Simulation summary

With RPBE, we obtain for Co2AlSi2 [No. 164] (remark: −0.39 eV on another face) an adsorption energy of H by RPBE of 0.01 eV.
With a fit to the RPA's screening (on r²SCAN's bands), we obtain for CsAlO2 [No. 227] an inverse range of the screening of 1.35 Å⁻¹.
With HSE06 hybrid DFT, we obtain for Si2ON2 [No. 36] a calculated band gap of 6.61 eV.
With r2SCAN meta-GGA, we obtain for Rh2GaGe2 [No. 164] a net moment of 0.00 μB/atom.
With r2SCAN meta-GGA, we obtain for Sc2SiSe [I41/amd] a shear modulus of 54 GPa and a Young's modulus of 132 GPa.
With HSE06 hybrid DFT, we obtain for GaSb3O6 [No. 36] a complexity factor of the electrons in HSE06 of 1.3, an electron mass in HSE06, in the lightest direction of 0.67 mₑ, an electron mass in HSE06, in the heaviest direction of 3.54 mₑ, a least vertical distance from the electrons' band to the next, near its edge, in HSE06 of 0.14 eV, an assured complexity factor of the electrons in HSE06 of 1.3 and an assured density-of-states mass of the electrons in HSE06 of 1.42 mₑ.
With r2SCAN meta-GGA, we obtain for Fe5Pt6Al [No. 65] a net moment of 1.48 μB/atom.
Calculations on Ba2ZnTeO6 [R-3m] with HSE06 hybrid DFT yield an energy of formation of -2.03 eV/atom.
Calculations on a (010)-oriented Mg2HgSe3 surface [No. 9] with r²SCAN+rVV10 yield a surface energy of 0.47 J/m2.
Calculations on CsPbIBr2 [No. 62] with r2SCAN meta-GGA yield a shear modulus of 6 GPa and a Young's modulus of 15 GPa.
With r²SCAN+rVV10, we obtain for alpha-Hf2O(PO4)2 [No. 12] a shear modulus of 56 GPa and a Young's modulus of 138 GPa.
Calculations on LiMgAg3 [No. 11] with r2SCAN meta-GGA (remark: −2.76 eV on another face) yield an adsorption energy of O less that of OOH by r2SCAN of -3.78 eV.
With r2SCAN meta-GGA, we obtain for a (111)-oriented Zr3Ge2 surface [No. 127] a work function of 4.06 eV.
With HSE06 hybrid DFT, we obtain for O3-type NaCrO2 a calculated least direct gap of 4.91 eV.
With r2SCAN meta-GGA, we obtain for Nd2S3 [Pnma] a bulk modulus of 80 GPa.
With r2SCAN meta-GGA, we obtain for ZrRuSb [F-43m] a volume of 21.0 Å³/atom.
Calculations on CuIn3 [P21/m] with r2SCAN meta-GGA yield a shear modulus of 9 GPa and a Young's modulus of 25 GPa.
With r2SCAN meta-GGA, we obtain for Ti3Mo3B4 [No. 38] a calculated band gap of 0.00 eV.
Calculations on Ba3OTe2 [No. 129] with r²SCAN+rVV10 yield a volume of 38.6 Å³/atom.
With r2SCAN meta-GGA, we obtain for CaTa2Ir2 [I4/mmm] a bulk modulus of 163 GPa.
With DFT (PBEsol), we obtain for a (11-22)-oriented Pd7B3 surface [No. 186] a surface energy of 1.83 J/m2.
With r2SCAN meta-GGA, we obtain for PbAuO2 [P-1] a distance from the electrons' edge to the other spin's of 0.00 eV, an electrons' distance to the next band at their edge of 2.76 eV, a holes' least distance to the next band, among the states near their edge of 0.86 eV, a hole mass in the lightest direction of 0.35 mₑ, a hole mass in the heaviest direction of 2.49 mₑ and a distance from the holes' edge to the other spin's of 0.00 eV.
Calculations on Ra3WN4 [No. 61] with r2SCAN meta-GGA yield a shear modulus of 19 GPa and a Young's modulus of 51 GPa.
With r²SCAN+rVV10, we obtain for K2Mo2O7 [No. 2] a volume of 15.4 Å³/atom. Experiment gives K2Mo2O7 (P-1) a volume of 15.79 Å³/atom (diffraction).